tantalum pentachloride (space group C2/m) was studied in PBEsol, where its average volume per atom equals 29.7 Å^3/atom. Experiment gives it a volume of 26.38 Å³/atom (193 K, diffraction).

Within optB88-vdW, Cd2 Sb2 Sr1 (space group P-3m1) is found to have an average volume per atom of 30.9 Å^3/atom. Measurements on it find a volume of 30.04 Å³/atom (diffraction).

Mn5Si3-type Y<sub>5</sub>Si<sub>3</sub> was studied in MS2, where its average volume per atom equals 24.5 Å^3/atom.

Within B3LYP, thorium disilicide (space group P6/mmm) is found to have an average volume per atom of 21.1 Å^3/atom. As measured, it has a volume of 19.35 Å³/atom (diffraction).